Calculated properties

| crystal | symmetry | case | functional | remark | ionization potential [eV] | experiment |
|---|---|---|---|---|---|---|
| B2NP | R3m | (11-20) facet, film 8.7 angstroms in thickness | vdW-DF2 | - | 5.2 | - |
| ordered In0.25Ga0.75P | P3m1 | (11-20) facet, film 7.9 angstroms in thickness | r2SCAN | - | 5.7 | - |
| Ge2Bi2Se5 | P-3m1 | sheet, 1 layer | LDA | - | 5.7 | - |
| YCrO3 | Pnma | (001) surface, 5.2 Å film | LDA | not the ground state | 4.4 | - |
| SrAgSF | P4/nmm | (100) surface, 8.1 Å film | PBEsol+D3(BJ) | - | 3.9 | - |
| wurtzite CdSe | P6_3mc | (10-10) facet, film 18.7 angstroms in thickness | PBE+D4 | - | 5.7 | CdSe (wurtzite, P63mc): ionisation energy = 6.62 eV (photothreshold) |
| cristobalite-type GeO2 | P4_12_12 | (001) facet, film 5.4 angstroms in thickness | PBE+D3 | - | 7.9 | - |
| BiGaInSb | R3m | (11-20) facet, film 4.5 angstroms in thickness | PBE+D3(BJ) | - | 4.6 | - |
| mohite (Cu2S3Sn) | - | (010) facet, film 5.8 angstroms in thickness | HSEsol | - | 5.7 | Cu2S3Sn (Cc): ionisation energy = 5.18 eV (powder, photoemission yield spectroscopy) |
| O3PbS | P2_1/m | (010) facet, film 10.6 angstroms in thickness | r²SCAN+rVV10 | - | 6.3 | - |
| Cd2STe | R3m | (11-20) surface, 8.9 Å film | LDA | - | 5.7 | - |
| ordered InSe0.5S0.5 | P-3m1 | two-dimensional structure, 1L | HSE06@PBE | doubtful | 6.8 | - |
| ordered WSe1.75S0.25 | R3m | two-dimensional structure, 1L | HSE06@PBE | doubtful | 5.2 | - |
| Ga3Al2Sb5 | Imm2 | (100) surface, 4.3 Å film | r2SCAN | - | 5.2 | - |
| rock-salt MgS | Fm-3m | (001) facet, film 15.5 angstroms in thickness | HSE06@PBE | - | 6.1 | - |
| β-Lu2O7Si2 | - | (110) facet, film 5.3 angstroms in thickness | BLYP | - | 6.0 | - |
| Cd3Se2Te | P3m1 | (11-20) facet, film 4.4 angstroms in thickness | PBE | - | 5.5 | - |
| MgSe2Sr | P4/mmm | (110) facet, film 11.8 angstroms in thickness | r2SCAN | - | 4.7 | - |
| Al2GaNP2 | P3m1 | (11-20) facet, film 5.5 angstroms in thickness | PBE+D4 | - | 5.3 | - |
| ordered Si0.5Ge0.5 | R3m | (11-20) facet, H-terminated 9.9 Å slab | PBE | - | 4.6 | - |
| Li2AgAlN2 | Pmn21 | (100) surface, 4.8 Å film | PBE | doubtful: the cells may differ in a second way, such as a distortion that only some of them made, so their differences needn't come from the stated change | 3.5 | - |
| HfO2 | P42/nmc | (100) surface, 5.3 Å film | r2SCAN | - | 4.9 | - |
| AlIn2N3 | - | (100) surface slab, approximately 10 Å thick, indexed in the unit cell of the ordered structure | WC | - | 5.2 | - |
| MgZnO2 | Pmc21 | (010) surface, 16.8 Å film | r²SCAN+rVV10 | - | 5.2 | - |
| CsCl-type ITl | Pm-3m | (110) facet, film 8.9 angstroms in thickness | LDA | - | 5.6 | ITl (Cmcm): ionisation energy = 5.6 eV (p-type) |
| YOCl | - | sheet | RPBE | - | 7.2 | - |
| Pb2S2SeSn | P3m1 | (11-20) facet, film 4.3 angstroms in thickness | LDA | - | 4.9 | - |
| Al2S3 | R-3c | (10-10) facet, film 7.0 angstroms in thickness | HSE06 | - | 6.9 | - |
| AsBiSiZn | R3m | (11-20) facet, film 8.3 angstroms in thickness | PBEsol | - | 4.6 | - |
| In3PAsSb | Imm2 | (100) surface, 8.7 Å film | LAK | - | 4.9 | - |
| InGaPSb | R3m | (11-20) surface, 8.4 Å film | PBE+D3(BJ) | - | 4.8 | - |
| CrCsS2 | R-3m | (11-20) facet, film 5.5 angstroms in thickness | r2SCAN | - | 3.1 | - |